Task: estimate the DFT-LDA result for inverse perovskite Ba$_3$PbO.
Answer: bulk modulus 43 GPa

Q: What does DFT-LDA give for WS2 (P63/mmc) (+2.4% biaxial strain in the (0001) plane, other dimensions held)?
A: The softest optical mode frequency at q = 0 (negative if unstable) is 27.62 cm⁻¹.

Task: estimate the PET-OMat-S (machine-learned potential) result for trigonal Cs$_4$PtPdC$_4$ (P$\bar{3}$m1, trigonal).
Answer: stiffness matrix element C44 4.53 GPa

Q: What does PET-MAD-S 1.6 (machine-learned potential) give for soda niter (NaNO$_3$) (-3% biaxial strain in the (0001) plane, other dimensions held)?
A: The softest optical mode frequency at q = 0 (negative if unstable) is 70.85 cm⁻¹.

Task: estimate the GGA-PBE result for tetragonal NaReS$_4$ (I4$_1$/amd, tetragonal).
Answer: theoretical density 3.204 g/cm3, mean nearest-neighbor separation 2.285 Å, unit-cell parameter a 6.944 Å, c 14.51 Å and mean distance between the sodium site and the 4 closest atoms 2.945 Å

Task: estimate the PET-OMat-S (machine-learned potential) result for monoclinic NbTi$_5$C$_2$N$_2$ (C2, monoclinic) (-2% biaxial strain in the (001) plane).
Answer: volume 11.6 Å3/atom

Q: What does GGA-PBE give for monoclinic Cd$_5$Be$_3$Te$_8$ (Cm, monoclinic)?
A: The harmonic average of the effective mass of holes over crystal directions is 0.252 mₑ.

Task: estimate the r²SCAN result for B20 rhodium monosilicide (remark: without LO-TO splitting).
Answer: highest-frequency Γ mode without LO–TO splitting 359 cm⁻¹

Task: estimate the GGA-PBEsol result for triclinic AlGaAs$_2$ (P1, triclinic).
Answer: theoretical density 4.452 g/cm3, mean nearest-neighbor separation 2.458 Å, unit-cell parameter a 7.724 Å, lattice parameter b 7.726 Å and c 8.020 Å

Task: estimate the GGA-PBEsol result for cubic germanium monotelluride (+1.5% biaxial strain in the (001) plane).
Answer: mean biaxial stress (tension positive) 2.304 GPa

Q: What does MACE-MPA-0 (machine-learned potential) give for tetragonal TaNbS$_8$ (P422, tetragonal) (remark: without LO-TO splitting)?
A: The highest-frequency Γ mode without LO–TO splitting is 276 cm⁻¹.

Task: estimate the PET-OMAD-S (machine-learned potential) result for hexagonal GST-124 (+5.4% shear strain between [11-20] and [1-100]).
Answer: E(ε) − E(0) 4.397 meV atom⁻¹ and shear stress component 0.926 GPa

Task: estimate the GGA-PBEsol result for monoclinic FeCo$_3$Ni (Cm, monoclinic).
Answer: volume 10.5 Å3/atom

Task: estimate the MACE-MPA-0 (machine-learned potential) result for tetragonal MgLaAlO$_4$ (I4mm, tetragonal).
Answer: softest optical mode frequency at q = 0 (negative if unstable) -263.4 cm⁻¹

Task: estimate the GGA-PBE result for tetragonal KLaRuO$_4$ (I4mm, tetragonal) (+3% biaxial strain in the (001) plane).
Answer: computed bandgap 0.00 eV

Task: estimate the PBE+D3(BJ) result for trigonal Se (P3221) (+1% biaxial strain in the (0001) plane) (remark: doubtful).
Answer: average electronic part of the relative permittivity 20.18 and direction-averaged n(0) 4.492
As measured, unstrained Se (P3121) has an electronic permittivity of 8 (in the basal plane, 298 K, crystalline). As measured, unstrained Se (trigonal, P3121) has a refractive index of 2.79 (single crystal, at 1060 nm, in the basal plane, 296 K).

Q: What does r2SCAN+rVV10 give for tetragonal CoRuAl$_2$ (P4/mmm, tetragonal)?
A: The density of states within about 0.2 eV of the Fermi energy is 0.450 states/eV per atom and the average v$_F$ is 4.842 10⁵ m/s.

Q: What does HSE03 give for hexagonal boron nitride (P$\bar{6}$m2, hexagonal) (+1.5% shear strain between [1-100] and [0001])?
A: The computed bandgap is 5.43 eV.
When unstrained BN (P-6m2) is measured, the optical gap is 6.04 eV (deep-UV cryogenic micro-photoluminescence of the exciton).

Task: estimate the GGA-PBE result for orthorhombic Ta$_4$VFe$_5$B$_5$ (Pmmn, orthorhombic).
Answer: net spin moment 0.20 Bohr magnetons per atom

Task: estimate the GGA-PBE result for tetragonal CoAgAl$_2$ (P4/mmm, tetragonal).
Answer: density of states within about 0.2 eV of the Fermi energy 0.309 states/eV per atom, average v$_F$ 7.039 10⁵ m/s, electron spin polarization in an energy window around E$_F$ 15.60 % and maximum local spin moment 0.565 μB

Q: What does GGA-PBEsol give for HfV3N4 (R-3m)?
A: The theoretical density is 8.746 g/cm3, the mean nearest-neighbor separation is 2.081 Å, the unit-cell parameter a is 2.985 Å, the c is 28.59 Å and the mean distance between the vanadium site and the 6 closest atoms is 2.067 Å.

Q: What does GGA-PBEsol give for tetragonal Zr$_2$SbN$_2$ (I4/mmm, tetragonal) (at 2 GPa) (remark: without LO-TO splitting)?
A: The highest-frequency Γ mode without LO–TO splitting is 703 cm⁻¹.

Q: What does r²SCAN give for SnSiC2 (P3m1)?
A: The harmonic average of the effective mass of holes over crystal directions is 0.459 mₑ.

Task: estimate the GGA-PBEsol result for CuBaH3 (Pm-3m).
Answer: E$_{form}$ -0.35 eV atom⁻¹